Si2Ni (space group Fm-3m, no. 225)
functional: DFT-PBEsol
electronic density of states near the Fermi level (within about 0.2 eV): 0.298 states/eV per atom
average band velocity magnitude at E_F: 6.649 10⁵ m/s
direction-averaged Drude plasma frequency: 5.553 eV
ρ_0λ averaged over transport directions: 12.82 10⁻¹⁶ Ω m²
measured: plasma energy = 4.6 eV (Drude fit to optical constants)

rock-salt SnSb (space group Fm-3m), +3% biaxial strain in the (001) plane
functional: DFT (r2SCAN)
electronic density of states near the Fermi level (within about 0.2 eV): 0.445 states/eV per atom
average band velocity magnitude at E_F: 13.08 10⁵ m/s
strain energy per atom: 22.23 meV atom⁻¹
mean in-plane stress σ_∥ (positive = tensile): 3.718 GPa

AgCu2In (space group Cmmm, no. 65), lattice parameters set to AgCu2Al values
functional: PBEsol+D3
electronic density of states near the Fermi level (within about 0.2 eV): 0.255 states/eV per atom
average band velocity magnitude at E_F: 11.21 10⁵ m/s

Ta4Si3Ge (space group Pmmm, no. 47)
functional: MS2
electronic density of states near the Fermi level (within about 0.2 eV): 0.405 states/eV per atom

IrRuCo2 (space group P4/mmm, no. 123)
functional: DFT-PBEsol
electronic density of states near the Fermi level (within about 0.2 eV): 1.272 states/eV per atom
average band velocity magnitude at E_F: 3.898 10⁵ m/s
spin polarization near the Fermi level: -9.57 %
maximum atom-resolved spin moment: 0.996 μ_B

ReSSe (space group R3m)
functional: DFT-PBE
electronic density of states near the Fermi level (within about 0.2 eV): 0.680 states/eV per atom
average band velocity magnitude at E_F: 3.568 10⁵ m/s

Ag3Cu3Al2 (space group R-3m, no. 166)
functional: DFT-PBE
electronic density of states near the Fermi level (within about 0.2 eV): 0.275 states/eV per atom

HfN (hafnium(III) nitride) (space group Fm-3m, no. 225), lattice parameters set to TiN values
functional: DFT-PBE
electronic density of states near the Fermi level (within about 0.2 eV): 0.251 states/eV per atom
average band velocity magnitude at E_F: 12.54 10⁵ m/s